First-principles data

MACE-MPA-0 (machine-learned potential) gives a 2D sheet of CrCl$_{3}$ (remark: without LO-TO splitting) a highest zone-center phonon frequency of 353 cm-1.

WC predicts that a sheet of PbCl2 (+3% biaxial strain in its plane) (remark: without LO-TO splitting) has a highest zone-center phonon frequency of 170 cm-1.

MACE-MPA-0 (machine-learned potential) gives tetragonal LuSi$_{2}$TaO$_{8}$ (I$\bar{4}$m2) (remark: without LO-TO splitting) a highest zone-center phonon frequency of 1018 cm-1.

MACE-MPA-0+D3(BJ) (machine-learned potential) predicts that chalcopyrite CuGaSe2 (I-42d) (+1.5% biaxial strain in the (001) plane) (remark: without LO-TO splitting) has a highest zone-center phonon frequency of 235 cm-1. Experiment gives unstrained CuGaSe2 (I-42d) a highest zone-centre phonon of 257 cm⁻¹ (polarised infrared reflectivity).